{"formula": "scheelite LiYF₄", "case": "(001) slab, 8.0 Å thick film", "xc": "HISS", "conduction band minimum below the vacuum level [eV]": 1.2}
{"formula": "ordered In₀.₈Ga₀.₂As", "sg": "I4̄", "xc": "DFT-r2SCAN", "remark": "doubtful: the gap is so narrow that the bands may be inverted", "hole conductivity effective mass (directional harmonic mean) [m_e]": 0.042}
{"formula": "LiGeSe₂", "sg": "P1̄", "case": "germanium-site bismuth (Bi_{Ge}) (site 3 of 3), 1-in-6 replacement", "experiment": "undoped LiGeSe2 (P-1): band gap 2.08 eV (UV-visible-NIR diffuse reflectance)", "xc": "DFT-HSE06", "remark": "doubtful", "computed widest band gap in the vicinity of the Fermi level [eV]": 0.765}
{"formula": "SrMgLaIn", "sg": "F-43m", "xc": "DFT-HSE06", "computed electronic band gap [eV]": 0.0}
{"formula": "BaAg₆P₂", "sg": "P4/mmm", "xc": "DFT-r2SCAN", "density of electronic states g(E) within roughly 0.4 eV on either side of the Fermi level [states/eV per atom]": 0.239}
{"formula": "Y₄HfN₅", "sg": "I4/m", "case": "(110) slab, 21.3 Å thick film", "xc": "DFT (LDA)", "remark": "doubtful: it includes the strain energy of another functional's geometry", "surface energy [J/m2]": 2.1}
{"formula": "TeO2", "sg": "Ima2", "case": "(010) surface, 13.1 Å film", "xc": "HISS", "conduction band minimum below the vacuum level [eV]": 3.7}
{"formula": "Cd3HgSe2Te2", "sg": "Pm", "case": "Cl substituting for Se (next to 3 Cd and 1 Hg), 1 in 8", "xc": "DFT-HSE06", "substitution energy E_sub [eV]": 0.1}
{"formula": "In₄NP₃", "sg": "Amm2", "xc": "HSEsol", "computed gap between the highest occupied and lowest unoccupied levels [eV]": 0.054}
{"formula": "MnNiF₆", "sg": "R3̄", "case": "(112̄0) slab, 7.4 Å thick film", "xc": "r2SCAN+rVV10", "net spin moment [μ_B/atom]": 0.7}
{"formula": "HfSnS₃Te", "sg": "P3m1", "case": "sulfur-site phosphorus (P_{S}) (site 1 of 3), 1-in-12 replacement", "xc": "rVV10", "density of electronic states g(E) within roughly 0.4 eV on either side of the Fermi level [states/eV per atom]": 0.355}
{"formula": "V₂IrC", "sg": "R3m", "xc": "DFT-r2SCAN", "density of electronic states g(E) within roughly 0.2 eV on either side of the Fermi level [states/eV per atom]": 0.509, "average electron speed at the Fermi level [10⁵ m/s]": 3.158}
{"formula": "Hf4IrZn3", "sg": "Pmmm", "xc": "MS-B86bl", "density of electronic states g(E) within roughly 0.4 eV on either side of the Fermi level [states/eV per atom]": 0.537}
{"formula": "ordered Mg₀.₂₅Hg₀.₇₅Se₀.₅Te₀.₅", "sg": "Cmm2", "case": "neutral mercury interstitial (Hgᵢ), vs. pure elements, 32 atoms/cell", "xc": "DFT-HSE06", "remark": "doubtful: it includes the strain energy of another functional's geometry", "E_f [eV]": 1.8}
{"formula": "GaAlSe₃", "case": "neutral vacancy on the selenium sublattice (V_{Se}) (next to 2 Al and 1 Ga) in a sheet, vs. pure elements, 60 atoms/cell", "xc": "DFT (LDA)", "remark": "doubtful: it includes the strain energy of another functional's geometry", "E_f [eV]": 2.5}
{"formula": "ZnSe₂", "sg": "Fm3̄m", "xc": "MACE-MPA-0 (machine-learned potential)", "volume [Å³/atom]": 22}